DFT results

- Ta2Ti3Ru7 (P3m1): MS0 (remark: doubtful: it includes the strain energy of another functional's geometry) formation energy -0.26 eV/atom
- Ba2LaRuO6 (R-3), neutral Ba vacancy, 30-atom cell, from the pure elements: PBEsol (remark: not the ground state) formation energy 6.63 eV
- NaFeGe2O6 (C2/c), (001) surface, 5.3 Å film: HSE06 (remark: not the ground state) largest spin moment on one atom 4.005 μB
- hexagonal intermetallic MnAu3 (P63/mmc), (0001) surface, 11.7 Å film: rev-vdW-DF2 (remark: not the ground state; doubtful: it includes the strain energy of another functional's geometry) surface energy 1.14 J/m2
- tetragonal Zn2SnGeAs4 (I-4), Pb(Sn), 1 in 5: r²SCAN lattice constant a 5.774 Å, lattice constant c 11.52 Å, mean distance from the doped site to its 4 nearest neighbours 2.690 Å, change in volume per atom 0.524 %
- rhombohedral intermetallic ZrFeNi3Pd (R3m): PBEsol+DMFT largest lasting moment of a d shell in the paramagnet 2.678 μB, largest instantaneous moment of a d shell 2.813 μB
- TiPtAuCu (I-4m2), (100) surface, 11.7 Å film: HSE06 calculated band gap 0.00 eV
- monoclinic Nb5GaSb2 (niobium gallium antimonide) (C2/c), Nb(Sb)⁰, 32-atom cell, from the pure elements: r²SCAN formation energy 1.52 eV
- monoclinic La2GaN3 (lanthanum gallium nitride) (C2/c), (001) surface, 11.9 Å film: HISS (remark: doubtful: it includes the strain energy of another functional's geometry) surface energy 1.43 J/m2
- orthorhombic Pb4CdS5 (lead cadmium sulfide) (Immm), (100) surface, 8.2 Å film: vdW-DF2 (remark: doubtful: it includes the strain energy of another functional's geometry) surface energy 0.34 J/m2
- rhombohedral intermetallic Mg3VRh4 (R-3m), (10-10) surface, 5.0 Å film: HSE06 (remark: doubtful: it includes the strain energy of another functional's geometry) surface energy 1.98 J/m2
- trigonal Hf2ZrTi2S10 (hafnium zirconium titanium sulfide) (P3m1), In(Ti) (site 1 of 2), 1 in 6: HSE06 calculated widest gap near the Fermi level 0.666 eV, calculated gap between filled and empty levels 0.000 eV
- NbPt2 (Immm), Au substituting for Pt, 1 in 18: r²SCAN density of states within about 0.4 eV of the Fermi level 0.527 states/eV per atom
- tetragonal intermetallic WMoSn (I4/mmm), V(W)⁰, 30-atom cell: HSE06 density of states within about 0.4 eV of the Fermi level 0.341 states/eV per atom
- tetragonal HfZrCN (I-4m2), (100) surface, 4.6 Å film: r2SCAN+SOC (remark: doubtful) density of states within about 0.2 eV of the Fermi level 0.343 states/eV per atom
- C40 moly disilicide, O(Si), 1 in 18: r²SCAN substitution energy 1.25 eV
- monoclinic NbO2 (niobium(IV) oxide) (P21/c), (001) surface, 5.1 Å film: HSE06 (remark: doubtful: this k-mesh is coarse for a metal) ionization potential 5.41 eV
- tetragonal Cs2SnBr4I2 (I4/mmm), (101) surface, 12.8 Å film: vdW-DF3-opt1 calculated smallest direct gap 1.121 eV [experiment: Cs2SnBr4I2 (alloy, Fm-3m): optical gap = 1.63 eV (film, UV-vis-NIR absorption edge)]
- Sc3SnO (P4/mbm), (100) surface, 12.3 Å film: BEEF-vdW (remark: doubtful: it includes the strain energy of another functional's geometry) surface energy 1.25 J/m2
- CaMn2NAs (Cmcm), neutral Ca interstitial, 30-atom cell: MS0 net spin moment of the cell 0.001 μB, largest spin moment on one atom 3.701 μB
- tetragonal intermetallic Fe6PtPdNi2 (P4mm): HSEsol density of states within about 0.2 eV of the Fermi level 0.317 states/eV per atom, spin polarisation near the Fermi level -33.22 %, largest spin moment on one atom 3.496 μB
- orthorhombic iron tetraboride, Cr(Fe), 1 in 8: HSE06 density of states within about 0.4 eV of the Fermi level 0.104 states/eV per atom
- orthorhombic Cr3C2 (trichromium dicarbide) (Cmcm), (110) surface, 10.7 Å film: LDA density of states within about 0.2 eV of the Fermi level 0.871 states/eV per atom
- monoclinic NaErCl4 (sodium erbium chloride) (P2/c): PBEsol calculated band gap 0.48 eV
- hexagonal intermetallic RhZn2Al6 (P-62m), (10-10) surface, 18.4 Å film: PBEsol calculated band gap 0.00 eV
- ScPo (P63/mmc), (11-20) surface, 4.0 Å film: LDA calculated band gap 0.00 eV
- Li2UMo2O10 (P-1), F substituting for O (site 4 of 5), 10% F: PBEsol lattice constant a 5.585 Å, lattice constant b 5.674 Å, lattice constant c 8.227 Å, mean distance from the doped site to its nearest neighbour 1.956 Å, change in volume per atom -1.736 %
- orthorhombic SrCO3 (strontium carbonate) (Ama2): r²SCAN volume 14.0 Å³/atom [experiment: SrCO3 (Pnma): volume = 12.95 Å³/atom (diffraction)]
- cubic YPd3Se4 (yttrium palladium selenide) (Pm-3n), O(i)⁰, 32-atom cell: HISS (remark: doubtful: the moment doesn't fit the electron count, so bands are partly filled on this k-mesh) calculated gap between filled and empty levels 0.000 eV, net spin moment of the cell 1.25 μB, largest spin moment on one atom 0.931 μB
- tetragonal intermetallic Co2PtPd (P4/mmm): SevenNet-l3i5 (machine-learned potential) volume 13.5 Å³/atom
- hexagonal intermetallic U3Fe2NiAl3 (P-62m), Zn(Al), 1 in 9: r²SCAN (remark: doubtful: it includes the strain energy of another functional's geometry) substitution energy 0.65 eV
- orthorhombic GdPd2SiGe (Cmcm): SevenNet-0 (machine-learned potential) transverse speed of sound in a polycrystal 1.821 km/s, elastic Debye temperature 233.0 K